r2SCAN+D4 run on Si2HCl5 in P21/c, +2.4% uniaxial strain along [001] finished: theoretical smallest direct gap = 5.429 eV
mBEEF run on In6AlP7 in R3m finished: theoretical smallest direct gap = 1.391 eV
HSE06 hybrid DFT run on beta-cristobalite silica in I-42d, strained +4.5% in shear between [100] and [001] finished: theoretical smallest direct gap = 7.545 eV, ΔE vs. the undeformed cell = 2.785 meV atom⁻¹, shearing stress = 1.438 GPa; vs expt.: unstrained SiO2 (P42/mnm): optical gap = 8.75 eV (single crystal, 290 K, optical absorption threshold)
HSE06+D3 run on TeI4 in I41/amd, +1.2% biaxial strain in the (001) plane (remark: doubtful: the step to a band edge, which was taken from another method's bands, may not hold here) finished: theoretical smallest direct gap = 2.600 eV
AK13 run on SrPbW2O8 in I-4 finished: theoretical smallest direct gap = 4.511 eV
HSE06 hybrid DFT run on AgTaO3 (silver tantalate) in C2/m, at 6 GPa finished: theoretical smallest direct gap = 3.599 eV
DD-r2SCANH run on C2Cl4N3P in Cmcm finished: theoretical smallest direct gap = 6.933 eV
TASK run on GaB2N2P in Fmm2 finished: theoretical smallest direct gap = 2.491 eV